r2SCAN+D3(BJ) run on rutile GeO₂ [P4₂/mnm], +1% uniaxial strain along [110] finished: lowest optical phonon at the zone centre (negative if imaginary) = 166.7 cm⁻¹, mean electronic relative permittivity = 3.998, long-wavelength refractive index (mean over directions) = 2.000; vs lab value: unstrained GeO2 (P42/mnm): electronic permittivity 4.1 (in the basal plane); unstrained GeO2 (tetragonal, rutile, P42/mnm): refractive index 2.05
DFT-r2SCAN run on Ta2CrFe [Fm-3m], +3% biaxial strain in the (001) plane, other dimensions held finished: lowest optical phonon at the zone centre (negative if imaginary) = 149.9 cm⁻¹
Stillinger-Weber (force field) run on Hg4SSeTe2 [R3m] finished: lowest optical phonon at the zone centre (negative if imaginary) = 28.39 cm⁻¹
DFT-r2SCAN run on InAlPSb [Pmm2], on the lattice of InGaPSb finished: lowest optical phonon at the zone centre (negative if imaginary) = 35.65 cm⁻¹
PET-MAD-S 1.6 (machine-learned potential) run on zinc-blende BeS, +2% biaxial strain in the (110) plane, other dimensions held finished: lowest optical phonon at the zone centre (negative if imaginary) = 528.6 cm⁻¹
DFT-PBEsol run on SrY2F8 [C2/m], -1.5% uniaxial strain along [001], other dimensions held finished: lowest optical phonon at the zone centre (negative if imaginary) = 14.45 cm⁻¹, mean electronic relative permittivity = 2.583, long-wavelength refractive index (mean over directions) = 1.607
PET-OMat-S (machine-learned potential) run on Zn4SSeTe2 [Cm], +3% uniaxial strain along [010], other dimensions held finished: lowest optical phonon at the zone centre (negative if imaginary) = 44.69 cm⁻¹
PET-OMAD-S (machine-learned potential) run on BaSr2Sb2 [P-3m1] finished: lowest optical phonon at the zone centre (negative if imaginary) = 70.10 cm⁻¹
PET-OMAD-S (machine-learned potential) run on SrZrAg₂Zn₂ [P-3m1] finished: lowest optical phonon at the zone centre (negative if imaginary) = 70.86 cm⁻¹
DFT-PBEsol run on CsCu2BiCl6 [R-3], -3% uniaxial strain along [0001] finished: lowest optical phonon at the zone centre (negative if imaginary) = 23.81 cm⁻¹, mean electronic relative permittivity = 3.703, long-wavelength refractive index (mean over directions) = 1.924, birefringence (extraordinary less ordinary index) = -0.379
DFT-r2SCAN run on Cu2ThSb2 [P-3m1], on the lattice of Na2ThSb2 finished: lowest optical phonon at the zone centre (negative if imaginary) = 74.77 cm⁻¹
DFT-HSE06 run on TaMn₄Ru [F-43m], +1% biaxial strain in the (111) plane finished: lowest optical phonon at the zone centre (negative if imaginary) = 150.5 cm⁻¹